{"formula": "Ca2Rh2Zn", "sg": "C2/c", "case": "(100) surface, 14.1 Å film", "xc": "PBEsol", "electronic density of states near the Fermi level (within about 0.2 eV) [states/eV per atom]": 0.556}
{"formula": "FeIrGa", "sg": "P-62m", "case": "(10-10) surface, 16.4 Å film", "xc": "LDA", "work function [eV]": 4.99}
{"formula": "orthorhombic cobalt monoboride (CoB)", "sg": "Pnma", "xc": "r2SCAN+rVV10", "cell volume per atom [Å³ per atom]": 7.5, "experiment": "volume 7.86 Å³/atom (diffraction)"}
{"formula": "orthorhombic Y2PTe", "sg": "Cmcm", "xc": "r2SCAN", "lattice parameter along the a axis [angstrom]": 4.116, "lattice parameter b [angstrom]": 7.123, "c-axis lattice parameter [angstrom]": 14.18, "mass density [g cm⁻³]": 5.374, "mean distance to the closest neighbouring atom [angstrom]": 2.887, "average distance from Te to its 6 nearest neighbors [angstrom]": 3.144}
{"formula": "monoclinic FeRuSr2O6", "sg": "C2/m", "case": "neutral Fe vacancy (VFe), supercell of 40 atoms", "xc": "PBEsol", "remark": "doubtful: the moment doesn't fit the electron count, so bands are partly filled on this k-mesh", "electronic density of states near the Fermi level (within about 0.4 eV) [states/eV per atom]": 0.478, "spin polarisation of the electronic states near the Fermi level [%]": 8.19, "total spin moment per cell [μB]": 11.85, "maximum local spin moment [μB]": 2.986}
{"formula": "In2GaP2Sb", "sg": "Imm2", "case": "(010) surface, 18.8 Å film", "xc": "vdW-DF-C09", "remark": "doubtful: it includes the strain energy of another functional's geometry", "surface energy σ [J/m²]": 0.83}
{"formula": "wurtzite-stannite SnHgAg2Se4", "case": "In substitutional on Ag (InAg), 1 out of 8", "xc": "MACE-MPA-0 (machine-learned potential)", "energy of substitution [eV]": -0.44}
{"formula": "tetragonal ScY4Sb5(100) surface", "sg": "I4/m", "case": "19.1 Å slab", "xc": "r2SCAN", "surface energy σ [J/m²]": 0.81}